DFT results

Calculations on LiSrP in P4/nmm with DFT-HSE06 yield a net moment of 0.00 μB/atom.
With DFT-r2SCAN, we obtain for half-Heusler MgPdSb(1 1 0) (remark: on (110), nearest to Pd) a barrier to splitting gaseous H2 in r2SCAN of 0.14 eV, a transition-state energy for splitting H2 in r2SCAN of 0.14 eV and an energy of H2's fragments side by side in r2SCAN of -0.10 eV.
With r2SCAN+rVV10, we obtain for the (001) surface of SnSbTe3 in P21/m a surface energy of 0.18 J/m2.
With RPBE, we obtain for CoPd in Cmcm (remark: on (010)) a double layer's capacitance in RPBE of 17.8 μF/cm² and a potential of zero charge in RPBE of -0.11 V.
Calculations on Cu₂CdGeO₄(0 0 1) in P2/c with DFT-r2SCAN yield an ionization energy of 4.56 eV.
Calculations on V₃Se₃S in P2₁/m with DFT-r2SCAN yield an energy of formation of -1.05 eV/atom.
Calculations on MgHg8Zn3S12 in Fmm2 with DFT-r2SCAN yield a density of 6.39 g/cm³, an energy above competing phases of 33 meV/atom and a cohesive energy of 2.40 eV/atom.
With DFT-r2SCAN, we obtain for KYH₄ in R3̄m an energy of formation of -0.47 eV/atom.
With DFT-r2SCAN, we obtain for η-Fe₂C (remark: the magnetic order is undecided) a net moment of 1.28 μB/atom. In experiments on Fe2C (ε), the saturation moment per atom is 1.15 μB.
Calculations on Zr4Fe3RuGe4 in P-42m with DFT-r2SCAN yield an energy of formation of -0.64 eV/atom.
With r2SCAN, against HSE06's band edges, we obtain for H at an interstitial site (Hᵢ) in LTA-type zeolite SiO₂ a defect's donor level, below the conduction-band bottom of 2.87 eV, a defect's deepest level, from the nearer band edge of 2.87 eV, a defect's acceptor level, above the valence-band top of 4.50 eV and a formation energy of interstitial H⁺ at the valence-band top, from H2 gas of -1.57 eV.
With DFT-r2SCAN, we obtain for Li₃AlSb₂ in I4̄2d an energy of formation of -0.60 eV/atom.
Calculations on Mg₈Ni₃CdSb₃Te₆ in P3m1 with DFT-r2SCAN yield a volume of 23.2 Å³/atom.
With r2SCAN+rVV10, we obtain for ordered RhCd₀.₁₂₅Zn₀.₈₇₅Sb(3 1 1) in Fm3̄m a surface energy of 1.26 J/m2.
Calculations on Li₄Sr₃Ge₂N₆ in Cm with DFT-r2SCAN yield an energy of formation of -0.70 eV/atom.
With an optimally tuned hybrid, we obtain for Pm₄O₅Se in P3̄m1 (remark: 4f levels left out) a computed band gap of 4.03 eV.
Calculations on ZnP₂ in P4₁2₁2 with DFT-HSE06 yield a computed least direct gap of 2.27 eV. In the lab, ZnP2 (P41212) shows a smallest direct gap of 2.46 eV (optical spectra).
Calculations on Ru₂AlGeSi(0 0 1) in P4/mmm (sites: 2) with the study of adsorption in the RPA (on RPBE's orbitals and structures) yield an energy of CO on one atom less that at its best other site, in the RPA of 0.20 eV.
With r2SCAN+rVV10, we obtain for YInP₂ in P3m1 a volume of 24.7 Å³/atom.
Calculations on Ga₈Al₇Ge₂SiAs₁₄ in Fmm2 with RPBE yield an adsorption energy of N by RPBE of 0.86 eV.
With r2SCAN+U+rVV10, we obtain for MoSiO₂(PO₄) in C2/c a net moment of 0.00 μB/atom.
With r2SCAN+rVV10, we obtain for Li2Ba2AgAsTe2 in P-3m1 a shear modulus of 24 GPa and a Young's modulus of 59 GPa.
Calculations on Rh₅Ge₃(011̄8) in R3̄m with DFT-r2SCAN yield a surface energy of 1.76 J/m2.
Calculations on Fe₃AlN₄ in P4̄m2 with DFT-r2SCAN yield a density of 4.78 g/cm³, an energy above competing phases of 32 meV/atom and a cohesive energy of 5.08 eV/atom.
With DFT-r2SCAN, we obtain for Ta₂O₅(0 1 0) in Pnma (on: cation) (remark: with the H2O split) an adsorption energy of H2O on a metal or metalloid ion of -1.08 eV and an adsorption energy of H2O on a metal or metalloid ion less that of NH3 of 0.23 eV.
With DFT-r2SCAN, we obtain for Ti2MoBe in P4/mmm a shear modulus of 35 GPa and a Young's modulus of 97 GPa.
Calculations on Sr10As2Se7 in P-1 with DFT-r2SCAN yield a bulk modulus of 41 GPa.
Calculations on Li₂MgGeSe₄ in Pmn2₁ with r2SCAN+rVV10 yield a volume of 23.9 Å³/atom.
With DFT-r2SCAN, we obtain for Sc₆C₄O(1 0 1̄) in C2/m a work function of 3.36 eV.
Calculations on the (100) surface of CaPtSiO5 in C2/c with DFT-r2SCAN yield a work function of 5.87 eV.
With r2SCAN+rVV10, we obtain for Ba₂Mg₂Sb₂Te(011̄5) in R3̄m an ionization energy of 4.01 eV.
Calculations on Sc₂Ta₃Hg₂C₄ in P3̄m1 with DFT-r2SCAN yield a net moment of 0.00 μB/atom.